Simulation summary

When Au2InSb (P21/m) is calculated with AM05 (remark: doubtful: it includes the strain energy of another functional's geometry), the formation energy is -0.09 eV/atom.
When NiSnCl6 (R3) is calculated with DFT-LDA (remark: without LO-TO splitting), the highest zone-center phonon frequency is 314 cm-1.
We ran vdW-DF-cx on orthorhombic C₂Hf₄N₃Zr (#44) and found that its density of states within about 0.2 eV of the Fermi level is 0.269 states/eV per atom.
We ran PBE+D3(BJ) on Al3B5N8 (Pm) and found that its volume is 9.7 Å³/atom.
When trigonal Na₄O₁₂V₅ (#147) is calculated with PBE+U, the lattice constant a is 5.366 Å and the lattice constant c is 9.550 Å.
When rhombohedral Al₂NP (#160) is calculated with AM05, the volume is 14.9 Å³/atom.
We ran MACE-MPA-0 (machine-learned potential) on cubic CN₃Zr₄ (#221) and found that its volume is 12.4 Å³/atom.
We ran HSE06@PBE on monoclinic GeN₄Si₂ (#11) (ε_biax = +2% in the (001) plane) and found that its theoretical smallest direct gap is 5.427 eV.
We ran DFT (PBEsol) on orthorhombic CGeSi₄ (#44) (uniaxially strained by +1.5% along [100]) and found that its density of states within about 0.2 eV of the Fermi level is 0.085 states/eV per atom, its energy relative to the unstrained cell is 1.718 meV/atom and its uniaxial stress, positive in tension is 2.241 GPa.
When In2PAs (P3m1) (-1.5% uniaxial strain along [0001]) is calculated with GW (G₀W₀@PBE), the theoretical band gap is 0.69 eV.
We ran DFT (PBEsol) on orthorhombic O₅PbW (#31) (at 6 GPa) and found that its volume is 14.5 Å³/atom.
We ran PBE0@PBE on trigonal AlBN₂ (#156) and found that its theoretical band gap is 6.17 eV.
We ran DFT (PBEsol) on 21R-carborundum (under uniaxial strain of +4.5% in the [1-100] direction, other dimensions fixed) and found that its mean distance to the nearest neighbour is 1.901 Å, its shortest distance from Si to its first shell of neighbours is 1.899 Å and its longest distance from Si to its first shell of neighbours is 1.945 Å.
When orthorhombic Na₂Se₂Zn (#72) is calculated with MACE-MPA-0 (machine-learned potential), the formation energy is -0.95 eV/atom.
We ran DFT (PBE) on orthorhombic CoCu₄NiSn₂ (#38) (under uniaxial strain of +2.4% in the [001] direction, other dimensions fixed) and found that its density of states within about 0.2 eV of the Fermi level is 0.589 states/eV per atom, its energy relative to the unstrained cell is 3.642 meV/atom and its uniaxial stress, positive in tension is 4.060 GPa.
We ran vdW-DF-cx on rhombohedral CMo₂Si (#166) and found that its density of states within about 0.2 eV of the Fermi level is 0.765 states/eV per atom and its mean Fermi velocity is 3.939 10⁵ m/s.
When rhombohedral Br₆PbSn (#146) is calculated with hybrid DFT (HSE06), the theoretical band gap is 2.44 eV.
When VNb2TaO8 (P2/m) is calculated with DFT (PBEsol), the volume is 11.3 Å³/atom.
We ran DFT (r2SCAN) on cubic AlRu₂W (#225) (lattice fixed to that of WFe₂Al) and found that its density of states within about 0.2 eV of the Fermi level is 0.737 states/eV per atom and its mean Fermi velocity is 3.222 10⁵ m/s.
When W2SSeTe2 (P3m1) (at 0.5 GPa) is calculated with r2SCAN+rVV10, the change in volume is -1.162 %.
We ran DFT (PBE) on monoclinic CoGePt₃Si₃ (#6) and found that its lowest optical phonon at the zone centre (negative if imaginary) is 55.54 cm⁻¹.
We ran DFT (PBEsol) on MoNbAg2Al4 (Pmm2) (-2.4% biaxial strain in the (100) plane) and found that its lattice constant a is 3.961 Å, its lattice constant b is 3.829 Å, its lattice constant c is 8.231 Å, its density is 6.817 g/cm³, its mean distance to the nearest neighbour is 2.722 Å and its shortest distance from Ag to its first shell of neighbours is 2.681 Å.
When rhombohedral KS₂Y (#166) is calculated with DFT-LDA, the volume is 24.1 Å³/atom. Measurements on it find a volume of 25.54 Å³/atom (293 K, diffraction).
When ilmenite-type sodium metaniobate (uniaxially strained by +1% along [11-20]) is calculated with DFT (PBE), the energy relative to the unstrained cell is 0.565 meV/atom and the uniaxial stress, positive in tension is 1.385 GPa.